Formula & Symmetry & Case & Method & Remark & Result & expt. \\
\hline
Ca$_{2}$VAsO$_{7}$ & Cm & +1% [100] uniaxial strain, lateral dimensions fixed & r2SCAN & without LO-TO splitting & ω$_{max}$(Γ) 928 cm⁻¹ & - \\
CsKZrF$_{6}$ & P312 & - & WC & doubtful: it includes the strain energy of another functional's geometry & ΔH$_{f}$ -3.41 eV atom⁻¹ & - \\
cobalt monoboride & Pnma & - & LDA & - & average volume per atom 7.3 Å³/atom & volume 7.86 Å³/atom (diffraction) \\
YHfB$_{4}$ & P6/mmm & (1,1) superlattice & PBEsol & - & ΔH$_{f}$ -0.87 eV atom⁻¹ & - \\
AgCd2InO4 & I-42m & - & HSE06 & - & m$_{e}$* 0.16 m_0 & - \\
AgLi$_{2}$AsS$_{4}$ & I$\bar{4}$2m & - & PBEsol & - & ΔH$_{f}$ -0.59 eV atom⁻¹ & - \\
cadmium metasilicate & R$\bar{3}$ & - & LDA & - & theoretical minimum vertical band gap 2.859 eV & CdSiO3 (P21/c): band gap 5.1 eV (powder, 10 K, synchrotron UV-VUV luminescence excitation edge) \\
NbW$_{2}$Mo$_{2}$C$_{5}$ & P3m1 & - & r2SCAN & - & calculated density 11.16 g/cm³; mean nearest-neighbour distance 2.193 Å; a 2.935 Å; lattice constant c 14.20 Å; avg. NN distance at the Nb site (6 neighbors) 2.271 Å & - \\